{"compound": "V5S8", "space_group": "C2/m", "method": "LDA", "DOS near EF (about ±0.4 eV) [states/eV per atom]": 0.678, "spin polarization near EF [%]": 18.60, "highest spin moment of any atom [Bohr magnetons]": 1.346, "lab value": "ordered moment = 1.5 μB (for V, neutron diffraction)"}
{"compound": "RuCo₃CuAl₃", "space_group": "P4mm", "method": "SCAN+rVV10", "DOS near EF (about ±0.4 eV) [states/eV per atom]": 0.547, "spin polarization near EF [%]": -35.95, "highest spin moment of any atom [Bohr magnetons]": 1.917}